Formula	Symmetry	System	Theory	Remark	Result	measured
Pd₃V₂(110) surface	I4/mmm	5.7-Å-thick slab	r2SCAN	-	average distance from each atom to its closest neighbor 2.545 angstrom; slab thickness d between the centres of the outermost atoms 3.998 angstrom; shortest interatomic distance d_min 2.491 angstrom	-
β-PbO₂	P4₂/mnm	Mg replacing Pb (MgPb), x_Mg = 12.5%	HSEsol	-	calculated maximum gap around the Fermi energy 0.481 eV; calculated ε(lowest unoccupied) − ε(highest occupied) 0.481 eV; total magnetic moment per cell 2 Bohr magnetons; maximum local spin moment 0.855 Bohr magnetons	undoped PbO2 (β, P42/mnm): optical gap = 1.7 eV
Al₂GaP₂Sb	Imm2	neutral Sb-on-Ga antisite defect (SbGa), periodic cell with 30 atoms	HSE12	-	calculated maximum gap around the Fermi energy 0.830 eV; calculated ε(lowest unoccupied) − ε(highest occupied) 0.830 eV	-
Pt₂RhSc	C2/m	-	PBEsol	-	bulk modulus 224 GPa	-
Bi₂FeF₈(110) surface	C2/m	11.5-Å-thick slab	PBEsol	-	surface energy σ 0.5 J/m^2	-
NbCo5	F-43m	-	HSE06	-	N(E) within ~0.4 eV of EF 0.568 states/eV per atom; spin polarisation near the Fermi level -43.94 %; maximum local spin moment 1.933 Bohr magnetons	-
Sb6S2Te7	P-1	neutral Te vacancy (site 2 of 4), 30-atom cell	Hartree-Fock	-	calculated maximum gap around the Fermi energy 4.486 eV; calculated ε(lowest unoccupied) − ε(highest occupied) 4.486 eV	-
Cu₂LaMg₆	P4/mmm	neutral Mg vacancy (VMg) (site 3 of 3), periodic cell with 72 atoms	HSE06	-	N(E) within ~0.4 eV of EF 0.453 states/eV per atom	-
Mg₂PN₃	Cmc2₁	Na replacing Mg (NaMg), 1 out of 16	HSE06	doubtful: a missing or small moment may come from starting with too little spin, or none	calculated maximum gap around the Fermi energy 4.868 eV; calculated ε(lowest unoccupied) − ε(highest occupied) 0.000 eV	undoped Mg2PN3 (Cmc21): band gap = 5.0 eV (powder, diffuse reflectance)
Ga₃In₃As₄Sb₂	Pm	Se replacing As (SeAs) (site 4 of 4), 1 out of 8	optB88-vdW	-	calculated ε(lowest unoccupied) − ε(highest occupied) 0.000 eV	-
stannite-type SnCdCu₂Te₄	-	W replacing Cd (WCd), 1 out of 4	PBEsol	-	energy of substitution 3.3 eV	-
Cu₂CsCl₂I(100) surface	P2₁/m	14.1-Å-thick slab	HSE06	-	average distance from each atom to its closest neighbor 2.587 angstrom; slab thickness d between the centres of the outermost atoms 12.88 angstrom; shortest interatomic distance d_min 2.316 angstrom	-
BaMnAl3	Pm-3m	Ca substituting for Ba, 1 in 8	mBEEF	doubtful: it includes the strain energy of another functional's geometry	energy of substitution -0.1 eV	-
SrZrAs2O8	C2/m	-	HSE06	-	bulk modulus 55 GPa	-
Pt₂HfS₃Se₃	P3m1	Br replacing S (BrS) (site 1 of 3), 1 out of 12	LDA	doubtful	total magnetic moment per cell 0.490 Bohr magnetons; maximum local spin moment 0.074 Bohr magnetons	-
Sn₄Ag₁₁Ni	Pmm2	In replacing Sn (InSn) (site 1 of 4), 1 out of 8	PBEsol	-	N(E) within ~0.4 eV of EF 0.323 states/eV per atom	-
Mo₂Zr Laves phase	-	Nb replacing Zr (NbZr), 1 out of 8	PBEsol	-	energy of substitution 0.7 eV	-
Y4GaTeSe2	P2/m	Al substituting for Ga, 1 in 4	r2SCAN	-	unit-cell edge length a 7.270 angstrom; unit-cell parameter b 4.119 angstrom; c-axis length 7.364 angstrom; avg. dopant–NN distance (6 neighbors) 2.941 angstrom; atomic volume change ΔΩ/Ω0 0.267 %	-
CaNiRuGe2	I-4m2	(100) surface, 4.0 Å film	vdW-DF3-opt2	-	N(E) within ~0.2 eV of EF 0.637 states/eV per atom	-
β-Ga₂O₃	C2/m	Ni replacing Ga (NiGa) (6-fold site), x_Ni = 8.33%	LDA	-	calculated ε(lowest unoccupied) − ε(highest occupied) 0.267 eV	-
CuRhZrSi₂	I-4m2	Au replacing Cu (AuCu), 1 out of 5	PBEsol	-	N(E) within ~0.4 eV of EF 0.470 states/eV per atom	-
AgAlO2	Pna21	Ir substituting for Ag, 1 in 8	PBEsol	-	energy of substitution 2.7 eV	-
Cd₃SeTe₂	Cc	P replacing Se (PSe), 1 out of 6	HSE06	-	calculated maximum gap around the Fermi energy 1.346 eV; calculated ε(lowest unoccupied) − ε(highest occupied) 0.000 eV	-
ordered Mg₀.₂₅Zn₀.₇₅O	Cc	neutral Zn vacancy (VZn) (site 2 of 3), periodic cell with 32 atoms	PBEsol	-	total magnetic moment per cell 1.911 Bohr magnetons; maximum local spin moment 0.333 Bohr magnetons	-
Hf₅ScN₆	C2/m	neutral Sc-on-Hf antisite defect (ScHf) (site 1 of 3), periodic cell with 36 atoms	HISS	-	N(E) within ~0.4 eV of EF 0.237 states/eV per atom	-
Ir₂Zr	I4₁/amd	-	r²SCAN+SOC	-	N(E) within ~0.4 eV of EF 0.610 states/eV per atom	-
HgZn3SeTe3	P3m1	Sb substituting for Te (next to 1 Hg and 3 Zn), 1 in 12	r2SCAN	-	energy of substitution 1.2 eV	-
RhAg₂Cl₆	R-3	freestanding sheet, 2 ML	r²SCAN+D3(BJ)	-	N(E) within ~0.2 eV of EF 1.220 states/eV per atom	-
CdMn₃Ge₂	P6/mmm	-	MACE-MPA-0 (machine-learned potential)	doubtful: it relaxed to a cell whose proportions differ from the given one's by over 8%	atomic volume 17 Å3/atom	-
Zr₂O	P-3m1	N replacing O (NO), 1 out of 9	r²SCAN+D3(BJ)-ATM	-	N(E) within ~0.4 eV of EF 0.338 states/eV per atom	-
ScTeSe4	C2/m	sheet, 1 layer	rVV10	-	formation energy per atom -0.5 eV atom⁻¹	-
Sn₇Y₃	Cmmm	-	PBEsol	-	atomic volume 25 Å3/atom	-